Simulation summary

- anatase titanium dioxide (I4₁/amd, tetragonal), -1.5% uniaxial strain along [100]: r2SCAN volume 11.4 Å³/atom; vs lab value: unstrained TiO2 (I41/amd): volume 12.01 Å³/atom (diffraction)
- Cd5HgS3Te3 (Cm), +1.6% biaxial strain in the (001) plane: PBEsol energy relative to the unstrained cell 2.593 meV/atom, mean in-plane stress, positive in tension 0.960 GPa
- In₄Sb (P3̄m1, trigonal): PBEsol density 7.521 g/cm³, mean distance to the nearest neighbour 3.275 Å, lattice constant a 3.275 Å, lattice constant c 13.81 Å, mean distance from the Sb site to its 12 nearest neighbours 3.308 Å
- β-iron disilicide, -3% biaxial strain in the (010) plane, other dimensions held: CHGNet 0.3.0+D3(BJ) (machine-learned potential) energy relative to the unstrained cell 33.04 meV/atom, mean in-plane stress, positive in tension -16.19 GPa
- C₂₂H₈S₆ (P1̄, triclinic), at 1 GPa: HISS calculated smallest direct gap 1.501 eV, hole mass (harmonic mean over directions) 2.281 m_e
- Zr₂Co₃Ni (R3̄m, rhombohedral), +0.75% biaxial strain in the (10-10) plane: optB88-vdW calculated band gap 0.00 eV
- Nb₂W₄C₃N₃ (P3m1, trigonal): PBEsol (remark: without LO-TO splitting) highest zone-center phonon frequency 729 cm-1
- Pt₂CuAl (Pmmm, orthorhombic): r2SCAN volume 13.7 Å³/atom
- ordered In₀.₁₂₅Ga₀.₃₇₅Al₀.₅N (P3m1, trigonal), +2.25% uniaxial strain along [0001]: HSE06 calculated band gap 2.38 eV
- Mg₂CdSnO₄ (Imm2, orthorhombic): PBEsol calculated band gap 0.75 eV
- CaPt2AlSn (P4/nmm): PBEsol density 9.604 g/cm³, mean distance to the nearest neighbour 2.712 Å, lattice constant a 4.182 Å, lattice constant c 11.38 Å, mean distance from the Sn site to its 5 nearest neighbours 2.654 Å
- C₁₀H₆N₂Se₂ (P1̄, triclinic): r²SCAN+D3(BJ) density 2.050 g/cm³, mean distance to the nearest neighbour 1.239 Å, lattice constant b 8.458 Å, lattice constant c 8.558 Å, mean distance from the Se site to its first shell of neighbours 1.856 Å